First-principles data

Within DFT-PBEsol, Mn2CoO3 (No. 71) is found to have a density of states N(E) averaged over approximately EF ± 0.2 eV of 0.571 states/eV per atom, a degree of spin polarisation around EF of 5.69 % and a largest single-site spin moment (m_max) of 3.734 Bohr magnetons. Within vdW-DF2, Si_N (site 1 of 6) in In5AlN6 (No. 156) (1 in 18) (remark: doubtful: the moment doesn't fit the electron count, so bands are partly filled on this k-mesh) is found to have a net spin magnetic moment per cell of 0.626 Bohr magnetons and a largest single-site spin moment (m_max) of 0.265 Bohr magnetons. antifluorite potassium telluride was studied in DFT-PBE, where its enthalpy of formation equals -1.0 eV atom⁻¹. Within revTPSS, the (10-10) surface of hexagonal diamond Si (P63/mmc) (13.3 Å film, hydrogen-capped) is found to have an electron affinity of 3.9 eV. Within SevenNet-0 (machine-learned potential), Ti3InO6 (No. 146) is found to have an enthalpy of formation of -2.6 eV atom⁻¹. A (010)-oriented surface of WMo (No. 67) (4.4 Å film) was studied in DFT-PBEsol, where its work function φ equals 4.6 eV. La3ScGa2Te9 (P31m) was studied in PBE0, where its calculated bandgap equals 2.0 eV. Within DFT (LDA), WHfSe2Te2 (No. 187) is found to have a density of states N(E) averaged over approximately EF ± 0.4 eV of 0.441 states/eV per atom. Within DFT-PBE, a (100)-oriented surface of Li3AgCl3Br (No. 107) (10.3 Å film) is found to have an average nearest-neighbor distance of 2.465 angstrom, a film thickness (nucleus to nucleus) of 8.069 angstrom and a minimum atomic pair distance r_min of 2.333 angstrom. Within DFT-r2SCAN, AlCu2InO4 (No. 164) is found to have a mean atomic volume of 12 Å³ per atom. Neutral v_O (site 7 of 8) in Hf2MoWO10 (No. 8) (28-atom cell) was studied in DFT-PBEsol, where its density of states N(E) averaged over approximately EF ± 0.4 eV equals 0.113 states/eV per atom. An atomically thin sheet of SnSb2Se2Te2 (No. 160) (1 layer) was studied in LDA+SOC (remark: doubtful: it includes the strain energy of another functional's geometry), where its enthalpy of formation equals -0.2 eV atom⁻¹. PtPb (P63/mmc) was studied in DFT-PBEsol, where its mean atomic volume equals 22 Å³ per atom. Experimentally, PtPb (P63/mmc) has a volume of 21.49 Å³/atom (diffraction). Within DFT-r2SCAN, a neutral Sb vacancy in B2AsSb (R3m) (28-atom cell, from the pure elements) (remark: doubtful: it includes the strain energy of another functional's geometry) is found to have a ΔEf of 4.7 eV. Neutral v_Fe in löllingite (iron diarsenide) (24-atom cell) was studied in DFT-PBEsol, where its average outward relaxation of the first-neighbor shell around the defect equals -0.042 angstrom and its maximum displacement of a host atom from its unrelaxed position equals 0.105 angstrom. Within DFT-HSE06, IGZO (No. 160) is found to have a calculated largest gap near EF of 2.795 eV and a calculated energy separation between the highest filled and lowest empty states of 2.795 eV. In the lab, InGaZnO4 (R-3m) shows a band gap of 3.5 eV (single crystal). FeNi2 (I4/mmm) was studied in DFT (LDA) (remark: doubtful: it includes the strain energy of another functional's geometry), where its enthalpy of formation equals 0.0 eV atom⁻¹. A (100)-oriented surface of Cu2As (No. 129) (9.6 Å film) was studied in DFT (LDA), where its density of states N(E) averaged over approximately EF ± 0.2 eV equals 0.323 states/eV per atom. TlInP2 (R3m) was studied in DFT-PBE, where its enthalpy of formation equals 0.0 eV atom⁻¹. Within DFT-PBEsol, ZrNi4As2 (P42/mnm) is found to have a density of states N(E) averaged over approximately EF ± 0.4 eV of 0.722 states/eV per atom. Within vdW-DF-C09, anti-NiAs-type niobium mononitride is found to have a density of states N(E) averaged over approximately EF ± 0.4 eV of 0.207 states/eV per atom. A neutral Ga vacancy (site 2 of 2) in AlGaP2 (P3m1) (32-atom cell) was studied in TASK (remark: doubtful: the moment doesn't fit the electron count, so bands are partly filled on this k-mesh), where its net spin magnetic moment per cell equals 1.159 Bohr magnetons and its largest single-site spin moment (m_max) equals 0.224 Bohr magnetons. TaWS2Te2 (Cm) was studied in rev-vdW-DF2, where its enthalpy of formation equals -0.6 eV atom⁻¹. Neutral Ga_P in GaAlPN (No. 25) (32-atom cell) was studied in DFT-PBEsol, where its average outward relaxation of the first-neighbor shell around the defect equals 0.139 angstrom and its maximum displacement of a host atom from its unrelaxed position equals 0.337 angstrom.